SevenNet-0 (machine-learned potential) run on tetragonal GeP finished: mean atomic volume = 19 A^3/atom; vs experiment: GeP (C2/m): volume = 20.75 Å³/atom (90 K, diffraction)
SCAN run on NbCo2Cu (space group Fm-3m), -0.75% biaxial strain in the (001) plane finished: mean atomic volume = 12 A^3/atom
MACE-MPA-0 (machine-learned potential) run on Ti2W3 (space group R-3m), +1% biaxial strain parallel to (0001) finished: mean atomic volume = 16 A^3/atom
DFT (r2SCAN) run on ordered In0.6Al0.4As0.4Sb0.6 (space group Imm2) finished: mean atomic volume = 30 A^3/atom
DFT-PBEsol run on AgMg2Zn3 (space group R-3m) finished: mean atomic volume = 16 A^3/atom
r2SCAN+SOC run on BaRhSnGe2 (space group I4mm) finished: mean atomic volume = 23 A^3/atom
DFT (r2SCAN) run on chalcopyrite-type CuN2P, uniaxially strained by -2.4% along [001] finished: mean atomic volume = 10 A^3/atom
r2SCAN+rVV10 run on AsCuSe (space group Pnma) finished: mean atomic volume = 21 A^3/atom; vs experiment: AsCuSe (Pbcn): volume = 21.29 Å³/atom (diffraction)